{"compound": "RhCoAl2", "space_group": "P4/mmm, No. 123", "method": "DFT-PBE", "formation energy per atom [eV atom⁻¹]": -0.83}
{"compound": "epsilon-TiO", "method": "GFN1-xTB (tight binding)", "DOS near EF (about ±0.4 eV) [states/eV per atom]": 1.157}
{"compound": "rock-salt MgS", "space_group": "Fm-3m", "system": "(001) surface, 10.4 Å film", "method": "DFT-PBEsol", "average nearest-neighbor distance [Å]": 2.547, "extent of the slab's atomic coordinates along the surface normal [Å]": 7.934, "shortest interatomic distance d_min [Å]": 2.499}
{"compound": "Li2SnN2", "space_group": "P-3m1", "system": "(11-20) surface, 4.9 Å film", "method": "revPBE+D3(BJ)", "remark": "doubtful: it includes the strain energy of another functional's geometry", "specific surface energy [J/m²]": 2.26}
{"compound": "TiSiC2", "space_group": "Cm", "system": "P substituting for C (site 3 of 10), 1 in 20", "method": "r²SCAN+D3(BJ)", "calculated maximum gap around the Fermi energy [eV]": 0.570, "calculated E_gap (HOMO-LUMO) [eV]": 0.265}
{"compound": "monoclinic HfO2", "space_group": "P21/c, No. 14", "system": "V_O× center (3-fold site), 24-site supercell, μ_O at the O-rich limit", "method": "DFT-PBE", "remark": "doubtful: it includes the strain energy of another functional's geometry", "defect formation enthalpy ΔHf [eV]": 6.51}
{"compound": "C54-TiSi2", "system": "(001) surface plane, 10.7-Å-thick slab", "method": "DFT-PBE", "DOS near EF (about ±0.2 eV) [states/eV per atom]": 0.591}
{"compound": "Ge2BiSbTe5", "space_group": "Cm", "system": "(010) surface, 9.2 Å film", "method": "DFT-HSE06", "remark": "doubtful: differences from other cells or methods may come from unequal k-meshes, smearings or other settings", "calculated E_gap [eV]": 0.46}
{"compound": "W3Te2S4", "system": "sheet", "method": "Stillinger-Weber (force field)", "maximum zone-centre vibrational frequency of the computational cell [cm-1]": 477.0}
{"compound": "ordered Cs0.5Rb0.5Cd4As3", "space_group": "P2/m, No. 10", "method": "DFT-PBEsol", "mean atomic volume [Å³/atom]": 27.0}
{"compound": "β-Sn3N4", "method": "PET-OMat-S (machine-learned potential)", "stiffness matrix element C44 [GPa]": 20.20, "Poisson's ratio (Voigt–Reuss–Hill average)": 0.376, "Vickers hardness (empirical model) [GPa]": 4.478, "aggregate compressional wave velocity VP [km/s]": 5.113, "polycrystalline shear wave velocity [km/s]": 2.280, "Debye temperature from elastic wave velocities [K]": 297.1, "measured": "Sn3N4 (Fd-3m): Vickers hardness = 11 GPa (load 1 N)"}
{"compound": "LiPSe2", "space_group": "Cc", "system": "neutral P vacancy, under +2.4% of biaxial strain in the (100) plane (on the ordered crystal's own axes), 32-atom cell", "method": "DFT-PBE", "remark": "doubtful", "total spin magnetic moment of the cell [μ_B]": 0.334, "largest local magnetic moment (spin contribution) [μ_B]": 0.066}